Simulation summary

compound & symmetry & system & experiment & theory & atomic volume [Å³/atom] \\
\hline
AlGa$_2$AuSc$_3$Ge$_2$ & Amm2 & - & - & DFT (PBEsol) & 18 \\
Zr2Fe2Sn & Cmmm & - & - & MACE-MPA-0 (machine-learned potential) & 18 \\
AlIn$_3$S$_6$ & R3 & - & - & MACE-MPA-0 (machine-learned potential) & 21 \\
Al$_5$Ag$_4$Ni & P4/mmm & - & - & PET-OMat-S (machine-learned potential) & 16 \\
CuW$_2$Ta$_2$ & C2/m & - & - & r2SCAN+SOC & 16 \\
TiS3 & Cmcm & -0.75% biaxial strain in the (010) plane & unstrained TiS3 (P21/m): volume 18.12 Å³/atom (293 K, diffraction) & HSE06+D3(BJ) & 17 \\
Cu$_2$RhBa & R-3m & - & - & DFT (r2SCAN) & 22 \\
TaSi$_5$C$_6$ & P3m1 & - & - & GFN1-xTB (tight binding) & 12 \\
B19 PtTi & Pmma & uniaxial strain ε = +4.5% along [001] & unstrained PtTi (Pm-3m): volume 16.26 Å³/atom (diffraction) & BLYP & 17 \\
AuAg$_2$ & I4/mmm & - & - & EAM (force field) & 17 \\
Co$_3$VTe$_4$ & P-43m & - & - & PET-OMat-S (machine-learned potential) & 23 \\
TaW2Ru & C2/m & - & - & SevenNet-l3i5 (machine-learned potential) & 16 \\